Calculated properties

GGA-PBEsol gives tellurium replacing sulfur (site 1 of 2) in Sc8P3S4O (R-3m, rhombohedral) (1 in 8) an electronic DOS in a window of about ±0.4 eV centered on the Fermi energy of 0.399 states/eV per atom.
MACE-MPA-0+D3(BJ) (machine-learned potential) predicts that nitrogen replacing sulfur (site 2 of 3) in Zr2TiS6 (P-3m1, trigonal) (1 in 24) has an energy of substitution of 0.94 eV.
GGA-PBEsol gives a neutral I vacancy (site 1 of 2) in a sheet of ZrI2 (36-atom cell) an electron affinity (EA) of 3.67 eV.
GGA-PBEsol gives the (100) surface of Ti2Pt (I4/mmm) (9.4 Å film) an electron work function of 3.84 eV.
PET-OMat-S+D3(BJ) (machine-learned potential) predicts that LiNaPb2Br6 (R3) has a formation energy of -1.42 eV/atom.
r²SCAN predicts that InGa6As7 (I-4m2, tetragonal) has a unit-cell edge length a of 4.045 Å and a c of 40.24 Å.
GGA-PBEsol predicts that a neutral vacancy on the phosphorus sublattice in SrCoZnP (P4/nmm, tetragonal) (32-atom cell) (remark: doubtful) has a net spin magnetization integrated over the cell of 0.000 Bohr magnetons.
LAK gives a neutral vacancy on the hydrogen sublattice (site 1 of 2) in HfTeH2 (R3m, rhombohedral) (64-atom cell, from the pure elements) (remark: doubtful: it includes the strain energy of another functional's geometry) a formation energy of 0.33 eV.
HSE06 predicts that a neutral vacancy on the lead sublattice (site 2 of 4) in Pb4Sn4S7Se (Pm, monoclinic) (32-atom cell, from the pure elements) (remark: doubtful: it includes the strain energy of another functional's geometry) has a formation energy of 1.15 eV.
GAM gives a (0001)-oriented surface of TiGe2 (P6_222, hexagonal) (11.3 Å film) (remark: doubtful: it includes the strain energy of another functional's geometry) a surface formation energy of 1.72 J/m².
r²SCAN gives the (110) surface of MnCoPt2Ni2 (P2/m) (13.7 Å film) a mean nearest-neighbor separation of 2.531 Å, a distance between the top and bottom atomic planes of the slab of 12.75 Å and a minimum atomic pair distance r_min of 2.476 Å.
GGA-PBEsol gives silicon replacing gallium (next to 6 Co and 2 Fe) in FeCo5Ga6 (C2/m, monoclinic) (1 in 12) an energy of substitution of -0.63 eV.
r²SCAN predicts that ScAg8Zn2 (C2/m, monoclinic) has a mean atomic volume of 17.0 Å³ per atom.
HSE06 predicts that the (001) surface of Cs2PaF7 (C2/c) (3.5 Å film) has an electron affinity (EA) of 2.22 eV.
GGA-PBEsol predicts that palladium replacing yttrium in Y2C3N6 (P-1, triclinic) (1 in 6) (remark: doubtful) has an energy of substitution of 8.66 eV.
HSE06 predicts that gallium replacing silicon (site 2 of 2) in Pt10GeSi4 (P-1, triclinic) (1 in 8) has an electronic DOS in a window of about ±0.4 eV centered on the Fermi energy of 0.184 states/eV per atom.
HSE06 gives rhenium replacing scandium in thortveitite (Sc2Si2O7) (C2/m, monoclinic) (1 in 8) a calculated widest band gap in the vicinity of the Fermi level of 2.680 eV, a calculated occupied-unoccupied gap of 2.342 eV and a net spin magnetization integrated over the cell of 2 Bohr magnetons.
HISS+SOC gives a (001) film of CaZnSn (about 8 Å thick (on the ordered crystal's own axes)) a calculated energy band gap of 0.00 eV.
MS-PBEl gives indium replacing zinc in Mg2HgZnTe4 (P-4m2, tetragonal) (1 in 4) (remark: doubtful: it includes the strain energy of another functional's geometry) an energy of substitution of 0.63 eV.
HISS predicts that a (010)-oriented surface of Li2TlCl3 (Immm, orthorhombic) (7.7 Å film) has an ionization energy of 7.38 eV.
r²SCAN+D3(BJ) predicts that HfZrBr4Cl2 (C2, monoclinic) has an average distance d_avg from Br to the 2 nearest atoms of 2.674 Å.
r²SCAN gives VMo4Si3 (I4/mcm) an electronic DOS in a window of about ±0.4 eV centered on the Fermi energy of 0.593 states/eV per atom.
GGA-PBEsol gives InSnBr3 (R-3, rhombohedral) (remark: doubtful) a CBM effective mass of 0.67 mₑ.
HISS predicts that a (110)-oriented surface of Zr3CAs (Cmcm, orthorhombic) (6.6 Å film) has an electron work function of 3.34 eV.
PET-OMat-S (machine-learned potential) gives CoPt4Ni (P4/mmm) an elastic stiffness constant C44 of 96.77 GPa, a Poisson's ratio (Hill) of 0.323, a polycrystalline longitudinal sound velocity of 4.258 km s⁻¹, an isotropic aggregate VS of 2.179 km s⁻¹ and a Debye temperature from elastic wave velocities of 300.7 K.
GGA-PBEsol predicts that a neutral vacancy on the silver sublattice (site 2 of 2) in Sc5Ag4In (P4/mmm, tetragonal) (40-atom cell, from the pure elements) has a formation energy of 1.54 eV.
r²SCAN gives neutral interstitial oxygen in SnSi11 (P31m, trigonal) (36-atom cell, Si-rich) (remark: doubtful: it includes the strain energy of another functional's geometry) a formation energy of -2.90 eV.
r²SCAN gives Rb3LaCl6 (C2/m, monoclinic) a calculated energy band gap of 5.35 eV.
SevenNet-0 (machine-learned potential) gives Pt8Sb (I4/mmm) a G_Hill of 26.22 GPa, a Young's modulus (Voigt–Reuss–Hill average) of 75.62 GPa, an elastic stiffness constant C11 of 262.1 GPa, an elastic stiffness constant C12 of 187.2 GPa, an elastic stiffness constant C13 of 205.9 GPa and an elastic stiffness constant C33 of 235.2 GPa.
Experimentally, InTe (tetragonal TlSe-type, I4/mcm) has a band gap of 0.4 eV (77 K, scanning tunnelling spectroscopy). LDA predicts that InTe (R-3m, rhombohedral) (remark: doubtful: the gap is so narrow that the bands may be crossed or inverted) has a calculated minimum direct energy gap of 0.097 eV.
OFR2 predicts that Ta5Pd (P4/mmm, tetragonal) has an electronic DOS in a window of about ±0.2 eV centered on the Fermi energy of 0.974 states/eV per atom.
HSE06 predicts that Ta8Ag3Au (P1, triclinic) has an electronic DOS in a window of about ±0.4 eV centered on the Fermi energy of 0.633 states/eV per atom.